Calculated properties

PBE+D3(BJ) gives PtHfS4 (space group P2/m) (+1.6% (001) biaxial strain) an atomic volume of 20.3 Å³/atom.

DFT (PBEsol) predicts that TaSbO5 (space group I4mm) has an atomic volume of 18.7 Å³/atom.

PET-OMAD-S (machine-learned potential) gives GeSiCSn (space group Pmm2) an atomic volume of 18.1 Å³/atom.

In experiments on GeO2 (P42/mnm), the volume is 9.23 Å³/atom (diffraction). DFT-LDA gives rutile germanium(IV) oxide (rutile-type starting structure) an atomic volume of 9.2 Å³/atom.

PET-OMat-S (machine-learned potential) predicts that VTi4CN4 (space group R3m) has an atomic volume of 9.5 Å³/atom.

In experiments on unstrained Al2O3 (C2/m), the volume is 9.37 Å³/atom (diffraction). DFT (PBE) gives θ-Al2O3 (space group C2/m) (+1.5% biaxial strain in the (001) plane) an atomic volume of 9.9 Å³/atom.

DFT (PBEsol) predicts that wurtzite germanium carbide has an atomic volume of 11.9 Å³/atom.

In the lab, unstrained PtCs2C2 (P-3m1) shows a volume of 28.71 Å³/atom (diffraction). AM05 gives PtCs2C2 (space group P-3m1) (-2.25% (10-10) biaxial strain) an atomic volume of 28.5 Å³/atom.

DFT (PBE) predicts that NbTaAsP (space group Imm2) has an atomic volume of 16.8 Å³/atom.

DFT (PBEsol) gives Nb4VC5 (space group R-3m) an atomic volume of 10.6 Å³/atom.

r2SCAN meta-GGA predicts that VMnNaF6 (space group P4_2nm) has an atomic volume of 12.7 Å³/atom.

DFT (PBEsol) gives TiHf3O8 (space group Immm) (-1.5% axial strain in the [100] direction) an atomic volume of 11.8 Å³/atom.

DFT-LDA predicts that PbSiC2 (space group P63mc) has an atomic volume of 13.3 Å³/atom.

Measurements on GeTe (Fm-3m) find a volume of 26.81 Å³/atom (diffraction). DFT-LDA gives cubic germanium(II) telluride an atomic volume of 25.4 Å³/atom.

GFN1-xTB (tight binding) predicts that TaMo3S5Se3 (space group Pm) (+1.5% uniaxial strain along [001]) has an atomic volume of 18.3 Å³/atom.

DFT-LDA predicts that Zn3Cu3OS5 (space group P3m1) (P = 3 GPa) has an atomic volume of 15.4 Å³/atom.

GFN1-xTB (tight binding) predicts that GeSi4C4Sn (space group P3m1) (+2% (10-10) biaxial strain) has an atomic volume of 14.0 Å³/atom.

DFT (PBE) predicts that TiNbGe2Si2 (space group C2) (+1.6% biaxial strain in the (100) plane) has an atomic volume of 15.8 Å³/atom.

DFT (PBEsol) predicts that ZnAu5 (space group R32) has an atomic volume of 16.5 Å³/atom.

DFT (PBE) predicts that PtZr3S8 (space group R-3m) has an atomic volume of 22.8 Å³/atom.

DFT (PBEsol) predicts that AlCo2W (space group Fm-3m) (opposite spins on successive (110) layers) has an atomic volume of 12.4 Å³/atom.

r2SCAN meta-GGA gives hexagonal antiperovskite Ba3NaN an atomic volume of 43.6 Å³/atom.

DFT (PBEsol) predicts that BAl2N3 (space group P6_3mc) has an atomic volume of 9.0 Å³/atom.

SevenNet-l3i5 (machine-learned potential) gives Ge3SnO8 (space group C2/m) an atomic volume of 10.4 Å³/atom.

DFT (PBE) predicts that Be4TeS7 (space group F-43m) has an atomic volume of 20.2 Å³/atom.

r2SCAN meta-GGA predicts that GaB4N5 (space group R3m) has an atomic volume of 6.9 Å³/atom.

PET-MAD-S 1.6 (machine-learned potential) predicts that LuB6 (space group Pm-3m) has an atomic volume of 9.5 Å³/atom.

PET-OMat-S (machine-learned potential) gives V4HfC2N3 (space group R3m) (P = 8 GPa) an atomic volume of 9.3 Å³/atom.

In the lab, NaZn13 (Fm-3c) shows a volume of 16.55 Å³/atom (diffraction). SevenNet-l3i5 (machine-learned potential) predicts that NaZn13 (space group Fm-3c) has an atomic volume of 16.6 Å³/atom.

r2SCAN meta-GGA gives NbTaNa2Se6 (space group Fm-3m) (P = 4 GPa) an atomic volume of 24.7 Å³/atom.

In experiments on NbCuO3 (C2/m), the volume is 13.54 Å³/atom (diffraction). DFT (PBEsol) gives NbCuO3 (space group R-3c) an atomic volume of 10.9 Å³/atom.

DFT (PBE) gives ZrS2 (zirconium disulphide) (space group Pca2_1) an atomic volume of 20.3 Å³/atom.